DFT results

OFR2 predicts that tetragonal Ni2AgIn (P4/mmm) has an atomic volume of 14.1 A^3/atom.

r²SCAN gives Hf2NbAs (P4/mmm) an atomic volume of 18.9 A^3/atom.

r²SCAN predicts that tetragonal ordered BeZn0.5Cd0.5Se2 (I-4) has an atomic volume of 21.0 A^3/atom.

r²SCAN gives tetragonal LiBSe2 (I-42d) (at 1.5 GPa) an atomic volume of 17.3 A^3/atom.

PBEsol predicts that trigonal YSc4GaN6 (P-3m1) has an atomic volume of 11.4 A^3/atom.

PBEsol predicts that rhombohedral In2Au3As5 (R3m) has an atomic volume of 25.3 A^3/atom.

BEEF-vdW predicts that rutile titanium(IV) oxide has an atomic volume of 10.8 A^3/atom. In experiments on it, the volume is 10.41 Å³/atom (diffraction).

vdW-DF-cx gives rhombohedral ordered Sc0.5In0.5N (R3m) (+0.75% uniaxial strain along [0001]) an atomic volume of 15.2 A^3/atom.

r2SCAN+D3(BJ)-ATM gives tetragonal Li2ScGaS4 (I-4) an atomic volume of 21.2 A^3/atom.

PBEsol gives trigonal CsMgSbBr6 (P312) (at 6 GPa) an atomic volume of 29.7 A^3/atom.

r²SCAN predicts that Na3In3SeS5 (P31m) has an atomic volume of 21.7 A^3/atom.

HSE06 gives rhombohedral La3Au3SbAs2H3 (R3) an atomic volume of 19.4 A^3/atom.

MACE-MPA-0 (machine-learned potential) predicts that tetragonal Pd4PtAg4 (I4/mmm) has an atomic volume of 16.5 A^3/atom.

SevenNet-l3i5 (machine-learned potential) predicts that AlBiO4 (Cmmm) has an atomic volume of 11.7 A^3/atom.

LDA predicts that tetragonal Zn3GaO4 (I-42m) has an atomic volume of 11.8 A^3/atom.

LAK predicts that beta-CoGa has an atomic volume of 12.0 A^3/atom. Measurements on it find a volume of 11.98 Å³/atom (diffraction).